Simulation summary

1. rocksalt caesium fluoride (space group Fm-3m), +0.8% uniaxial strain parallel to [001]: GW (G₀W₀@PBE) computed band gap E_g 8.19 eV [experimental value: unstrained CsF (Fm-3m): band gap 10.0 eV]
2. L12 Ir3Ta (space group Pm-3m), under an applied pressure of 6 GPa: r²SCAN average volume per atom 14.6 Å3/atom [experimental value: Ir3Ta (Pm-3m) at ambient pressure: volume 14.70 Å³/atom (diffraction)]
3. InGaSe2 (space group Pmn21): GGA-PBEsol average κ_L at 300 K 3.253 W/(m·K), κ_l,avg (300 K, no isotope scattering) 3.282 W/(m·K)
4. CaThI2Br4 (space group C2): TASK (remark: doubtful) orientationally averaged effective hole mass (harmonic average) 3.067 m_0
5. Co2PtSi2 (space group P4/mbm): WC mean density of states in a window of roughly ±0.2 eV centred on E_F 0.585 states/eV per atom
6. HfCaN2 (space group I-42d): GGA-PBEsol (remark: doubtful: two programs disagree under PBEsol) linear birefringence (e-ray index minus o-ray index) 0.050
7. SnAl5 (space group Cmmm), in the Al5Ge lattice: GGA-PBEsol ρ(300 K) 3.7 μΩ-cm
8. TaHf3N4 (space group P4/mmm): MACE-MPA-0 (machine-learned potential) average volume per atom 11.5 Å3/atom
9. ordered CdS0.2Se0.8 (space group R3m): Stillinger-Weber (force field) (remark: without LO-TO splitting) highest-frequency Γ mode without LO–TO splitting 358 cm-1
10. zinc-blende ZnS (space group F-43m), -3% uniaxial strain along [001]: r²SCANh computed band gap E_g 3.32 eV [experimental value: unstrained ZnS (sphalerite, F-43m): band gap 3.6 eV (at Γ)]
11. AlRu2Nb (space group Fm-3m): r²SCAN+D3(BJ) mean density of states in a window of roughly ±0.2 eV centred on E_F 0.049 states/eV per atom
12. TiSrSb (space group I4/mmm): PBEsol+DMFT largest persistent d-electron local moment in the paramagnet 0.914 μ_B, largest instantaneous d-electron local moment 1.867 μ_B, mass enhancement m*/m 1.885